Computed values

Al₃Cd₂GaSe₈ (C2) / PBEsol / V/N: 25 A^3/atom
Ag4Sn2BiSb (F222) / PBEsol / V/N: 23 A^3/atom
Mo₂NiPt (Pmm2), 2 GPa / r2SCAN / V/N: 14 A^3/atom
In₇N₄PSb₂ (R3m) / PBEsol / V/N: 21 A^3/atom
NiS₆Ti₃ (R3̄), uniaxially strained by -3% along [11̄00] / PET-OMAD-S (machine-learned potential) / V/N: 16 A^3/atom; vs experimental value: unstrained NiS6Ti3 (R-3): volume = 16.95 Å³/atom (diffraction)
C5As4 (R3c), at 2 GPa / LDA / V/N: 13 A^3/atom
In₅P₄Sb (I4̄m2), uniaxially strained by -1.5% along [001] / GFN1-xTB (tight binding) / V/N: 28 A^3/atom
BePb₅S₄Te₂ (P3m1) / PBEsol / V/N: 32 A^3/atom